Calculated properties

| crystal | space group | measured | method | remark | result |
|---|---|---|---|---|---|
| NaLa2FeO6 | P21/c | - | r2SCAN+U | - | largest atomic magnetic moment 2.69 μB; μ_0M_s 0.00 T; energy of the lowest non-ferromagnetic order relative to the ferromagnetic state -2 meV per magnetic atom |
| MnCoNi3Pt4 | Cm | - | r²SCAN | - | largest atomic magnetic moment 3.79 μB; μ_0M_s 0.92 T; spin polarization ratio at the Fermi energy (absolute value) 48 %; energy of the lowest non-ferromagnetic order relative to the ferromagnetic state 18 meV per magnetic atom |
| trigonal TaMoTe<sub>2</sub>S<sub>2</sub> | P-3m1 | - | r2SCAN+rVV10 | the magnetic order is undecided | largest atomic magnetic moment 0.31 μB; μ_0M_s 0.06 T; spin polarization ratio at the Fermi energy (absolute value) 41 %; energy of the lowest non-ferromagnetic order relative to the ferromagnetic state 0.0 meV per magnetic atom |
| orthorhombic BaLa<sub>6</sub>Al<sub>2</sub>ThN<sub>6</sub> | Amm2 | - | r²SCAN | the magnetic order is undecided | largest atomic magnetic moment 0.07 μB; μ_0M_s 0.03 T; spin polarization ratio at the Fermi energy (absolute value) 10 % |
| hexagonal Nb<sub>14</sub>CoB<sub>30</sub> | P6/mmm | - | r²SCAN | - | largest atomic magnetic moment 1.76 μB; μ_0M_s 0.00 T; spin polarization ratio at the Fermi energy (absolute value) 0.00 %; energy of the lowest non-ferromagnetic order relative to the ferromagnetic state -34 meV per magnetic atom |
| cubic Pb<sub>3</sub>Ru<sub>3</sub>O<sub>11</sub> | Pn-3 | - | r²SCAN | the magnetic order is undecided | largest atomic magnetic moment 1.25 μB; μ_0M_s 0.03 T; spin polarization ratio at the Fermi energy (absolute value) 13 %; energy of the lowest non-ferromagnetic order relative to the ferromagnetic state -76 meV per magnetic atom |
| monoclinic V<sub>5</sub>O<sub>9</sub> | C2/c | - | r²SCAN | - | largest atomic magnetic moment 1.29 μB; μ_0M_s 0.56 T; spin polarization ratio at the Fermi energy (absolute value) 100 %; energy of the lowest non-ferromagnetic order relative to the ferromagnetic state 8 meV per magnetic atom |
| monoclinic Mg<sub>10</sub>Ni<sub>5</sub>Sc<sub>4</sub>O<sub>21</sub> | C2/m | - | r2SCAN+U | - | largest atomic magnetic moment 1.68 μB; μ_0M_s 0.00 T; energy of the lowest non-ferromagnetic order relative to the ferromagnetic state -35 meV per magnetic atom |
| cubic gadolinium stannate (Gd<sub>2</sub>Sn<sub>2</sub>O<sub>7</sub>) | Fd-3m | ordered moment 6 μB (pyrochlore, for Gd, 0.1 K, powder neutron diffraction) | r²SCAN | - | largest atomic magnetic moment 6.85 μB; μ_0M_s 0.00 T; energy of the lowest non-ferromagnetic order relative to the ferromagnetic state -3 meV per magnetic atom |
| monoclinic TlGd<sub>4</sub>Al<sub>3</sub>Ta<sub>2</sub>O<sub>16</sub> | Pc | - | r2SCAN+rVV10 | the magnetic order is undecided | largest atomic magnetic moment 6.86 μB; μ_0M_s 0.26 T; energy of the lowest non-ferromagnetic order relative to the ferromagnetic state -3 meV per magnetic atom |
| monoclinic KCr<sub>20</sub>S<sub>32</sub> | Cm | - | r²SCAN | the magnetic order is undecided | largest atomic magnetic moment 2.78 μB; μ_0M_s 0.48 T; spin polarization ratio at the Fermi energy (absolute value) 100 %; energy of the lowest non-ferromagnetic order relative to the ferromagnetic state -1 meV per magnetic atom |
| L21 Ni<sub>2</sub>MnIn | - | ordered moment 3.7 μB (for Mn, 15 K, XMCD), saturation moment per atom 1.11 μB (L2_1) | r²SCAN | - | largest atomic magnetic moment 3.87 μB; μ_0M_s 1.05 T; spin polarization ratio at the Fermi energy (absolute value) 61 %; energy of the lowest non-ferromagnetic order relative to the ferromagnetic state 34 meV per magnetic atom |
| monoclinic KCr<sub>15</sub>S<sub>24</sub> | P2/m | - | r²SCAN | the magnetic order is undecided | largest atomic magnetic moment 2.76 μB; μ_0M_s 0.44 T; spin polarization ratio at the Fermi energy (absolute value) 100 %; energy of the lowest non-ferromagnetic order relative to the ferromagnetic state -3 meV per magnetic atom |
| rhombohedral Ni<sub>2</sub>FeSbO<sub>6</sub> | R3 | - | HSE06 | - | largest atomic magnetic moment 4.01 μB; μ_0M_s 0.00 T; energy of the lowest non-ferromagnetic order relative to the ferromagnetic state -25 meV per magnetic atom |
| triclinic CuMg<sub>6</sub>Ni<sub>11</sub>O<sub>18</sub> | P-1 | - | r2SCAN+U | - | largest atomic magnetic moment 1.67 μB; μ_0M_s 0.04 T |
| monoclinic Ni<sub>2</sub>Mn<sub>5</sub>O<sub>12</sub> | P2/m | - | r2SCAN+U | - | largest atomic magnetic moment 2.76 μB; μ_0M_s 0.85 T; energy of the lowest non-ferromagnetic order relative to the ferromagnetic state -16 meV per magnetic atom |